TaNbMoP₃ [R3, rhombohedral], biaxial ε∥ = +1.6%, (10-10) plane
functional: SevenNet-0 (machine-learned potential)
cell volume per atom: 16 Å³/atom

Al₄N₂PAs [I-42m, tetragonal]
functional: PET-OMAD-S (machine-learned potential)
cell volume per atom: 15 Å³/atom

Cr2AlNbSe6 [R3]
functional: DFT (PBEsol)
cell volume per atom: 20 Å³/atom

Mo₆CoAg [Pm-3, cubic], biaxial ε∥ = +0.8%, (001) plane
functional: EAM (force field)
cell volume per atom: 16 Å³/atom

Ni₂SeO [P4/mmm, tetragonal], at 7.5 gigapascals
functional: LAK
remark: doubtful
cell volume per atom: 13 Å³/atom

Ge₃Si₃N₈ [P-6, hexagonal], biaxial ε∥ = -1%, (0001) plane
functional: PET-OMat-S (machine-learned potential)
cell volume per atom: 11 Å³/atom

fcc copper, at 4 gigapascals
functional: GFN1-xTB (tight binding)
cell volume per atom: 13 Å³/atom
experiment: Cu (Fm-3m) at ambient pressure: volume = 11.58 Å³/atom (diffraction)

delafossite PtCoO₂, -1.5% uniaxial strain parallel to [11-20]
functional: DFT (PBEsol)
cell volume per atom: 10 Å³/atom